GeCrTe3, sheet, +1.2% biaxial strain in its plane; LDA; hole eff. mass (directional harmonic avg.): 0.152 m_e; largest atomic spin magnetic moment: 2.853 Bohr magnetons
AlIn₅Sb₆ (Cm); PBE; enthalpy of formation: -0.14 eV per atom
AlYAs₂ (P4/mmm), at the lattice parameters of ScAlAs₂; PET-OMat-S (machine-learned potential); second-order elastic constant C44: 15.30 GPa; Poisson's ratio (Voigt–Reuss–Hill average): 0.333
PdNiSi2 (Pmn21), +2% biaxial strain in the (010) plane; PET-MAD-S 1.6 (machine-learned potential); average volume per atom: 13.7 Å³ per atom
AlFe₂W (I4/mmm); LDA (VWN); near-Fermi-level density of states (DOS, window half-width ≈ 0.4 eV): 0.668 states/eV per atom; largest atomic spin magnetic moment: 0.876 Bohr magnetons
Ge₂Bi₂Te₅ (R3m); SCAN (remark: doubtful: it includes the strain energy of another functional's geometry); enthalpy of formation: -0.08 eV per atom [expt.: Ge2Bi2Te5 (P-3m1): formation enthalpy -210 kJ/mol (powder, 298 K, EMF of concentration cells)]
TiS₂ (P-3m1), (0001) biaxial strain, ε = +1%; PBE+D3(BJ); Fermi velocity averaged over the Fermi surface: 3.114 10⁵ m/s; E_strained − E_unstrained: 1.589 meV/atom; mean in-plane stress (negative in compression): 1.664 GPa
GaIn₃Se₄ (P3m1), (10-10) biaxial strain, ε = -1%; HSE06@PBE; theoretical minimum direct energy gap: 0.852 eV
Sn₂SeTe (Amm2); rev-vdW-DF2; lattice parameter a: 4.444 angstrom; b lattice parameter: 4.394 angstrom; c: 12.09 angstrom; ρ: 6.247 g cm⁻³; ⟨d_NN⟩: 2.838 angstrom; minimum distance from Te to its nearest neighbors: 2.951 angstrom
HfZrTi2Si4 (Pm); MACE-MPA-0 (machine-learned potential); enthalpy of formation: -0.80 eV per atom
antiperovskite Cr3GaN (Pm-3m); MACE-MPA-0 (machine-learned potential); enthalpy of formation: -0.28 eV per atom
HfZr4O10 (I4/m), +0.75% biaxial strain in the (001) plane; PBEsol; average volume per atom: 10.9 Å³ per atom
ReMo₃S₆Se₂ (P3m1), (0001) biaxial strain, ε = +1.5%; PBE+D3(BJ); average volume per atom: 18.0 Å³ per atom
Zr₂PbSrO₆ (I-42m), +3% (001) biaxial strain, out-of-plane dimension fixed; PBEsol; theoretical energy gap: 3.18 eV
ScMgKN₂ (P-4m2), under uniaxial strain of +2.4% in the [001] direction; GW (G0W0 from PBE); theoretical minimum direct energy gap: 3.321 eV
Ta₂LaLuO₈ (P2); PBE; average volume per atom: 13.3 Å³ per atom
Cd4SSe2Te (P3m1), +1% biaxial strain in the (0001) plane; Stillinger-Weber (force field); E_strained − E_unstrained: 1.823 meV/atom; mean in-plane stress (negative in compression): 1.006 GPa
WAsBr, sheet, +1% equibiaxial in-plane strain; PW91 (remark: doubtful); near-Fermi-level density of states (DOS, window half-width ≈ 0.2 eV): 0.243 states/eV per atom
AlS (P6₃mc), at the lattice parameters of GaS; r2SCAN+D3(BJ)-ATM; average electron effective mass: 0.56 m_e
Cd₃Se₂Te (Cmc2₁), (010) biaxial strain, ε = +1%; HSE06@PBE; theoretical energy gap: 1.04 eV
TaAlO₄ (I4₁md); CHGNet 0.3.0 (machine-learned potential); average volume per atom: 10.6 Å³ per atom [expt.: TaAlO4 (C2/m): volume 11.73 Å³/atom (diffraction)]
Te (Pm-3m), -3.6% (001) biaxial strain, out-of-plane dimension fixed; PBE; theoretical energy gap: 0.00 eV [expt.: unstrained Te (P3121): band gap 0.33 eV]
MgPb₂S₃ (P-3m1); LDA (remark: doubtful: the gap is so narrow that the bands may be crossed or inverted); theoretical minimum direct energy gap: 0.614 eV
Al₄PAs₃ (Cm); PBE (remark: without LO-TO splitting); highest optical phonon frequency at Γ: 401 cm^-1